* La2Ni4AuSi3 in P-4m2: r2SCAN meta-GGA volume 16.7 Å³ per atom
* UHBrCl in R3m: r2SCAN+rVV10 volume 22.7 Å³ per atom
* Ta6Mo5Pt in Immm: r2SCAN meta-GGA volume 16.6 Å³ per atom
* Cs2SrCdSb2 in Pmc21: r2SCAN+rVV10 volume 37.0 Å³ per atom
* Cs2Sr2IrO6 in C2/m: r2SCAN meta-GGA volume 19.9 Å³ per atom
* Ti3NbV2(PO4)6 in R3: r2SCAN+U volume 12.6 Å³ per atom
* Ba2AuSi3 in Fmmm: r2SCAN meta-GGA volume 26.2 Å³ per atom
* VNiSb in P4/nmm: r2SCAN meta-GGA volume 15.6 Å³ per atom
* CaAu2Ga5 in Immm: r2SCAN meta-GGA volume 19.1 Å³ per atom
* full-Heusler Co2TiGa: r2SCAN meta-GGA volume 12.3 Å³ per atom; vs experiment: volume = 12.47 Å³/atom (diffraction)
* Rb2Sc4O7 in P-31m: r2SCAN meta-GGA volume 14.6 Å³ per atom
* LaPt2Ge in Pnma: r2SCAN meta-GGA volume 20.0 Å³ per atom
* K2CrCl3F in Immm: r2SCAN+U volume 23.6 Å³ per atom
* Nb3Rh3Pt2 in Pmmm: r2SCAN meta-GGA volume 15.4 Å³ per atom
* ordered Rb1.5K0.5WS4 in P-3m1: r2SCAN+rVV10 volume 31.7 Å³ per atom
* Y6P5Br in C2/m: r2SCAN meta-GGA volume 23.2 Å³ per atom
* Ca2Cu5Al12 in R-3m: r2SCAN meta-GGA volume 16.2 Å³ per atom
* KCuZrF7 in Cmcm: r2SCAN meta-GGA volume 13.3 Å³ per atom; vs experiment: volume = 13.39 Å³/atom (diffraction)
* BaSr2Au2 in P4/mbm: r2SCAN meta-GGA volume 33.6 Å³ per atom
* KAuTe3 in C2/c: r2SCAN+rVV10 volume 33.8 Å³ per atom
* ordered Ba0.25Ca0.75Mg2 in R3m: r2SCAN meta-GGA volume 29.7 Å³ per atom
* TiTa2Nb in F-43m: r2SCAN meta-GGA volume 17.9 Å³ per atom
* Na2S2O6 in P-31m: r2SCAN meta-GGA volume 13.7 Å³ per atom
* Mg2WCo5B2 in P4/mbm: r2SCAN meta-GGA volume 11.0 Å³ per atom
* Cu2HfCl6 in C2/c: r2SCAN+rVV10 volume 24.6 Å³ per atom
* MgNb2Ir3Sb3 in Cc: r2SCAN meta-GGA volume 20.0 Å³ per atom
* Ca3Ir2Si4 in C2/m: r2SCAN meta-GGA volume 19.6 Å³ per atom
* Tl2MnPuCl8 in P-1: r2SCAN+U volume 31.4 Å³ per atom
* RbTmMgTe3 in Cmcm: r2SCAN+rVV10 volume 34.6 Å³ per atom
* Ti3Ni2Zn in P4/mmm: r2SCAN meta-GGA volume 14.1 Å³ per atom
* Au5Ga2Al2 in P-1: r2SCAN meta-GGA volume 17.6 Å³ per atom
* Y3Mg2Au3Zn in Amm2: r2SCAN meta-GGA volume 21.9 Å³ per atom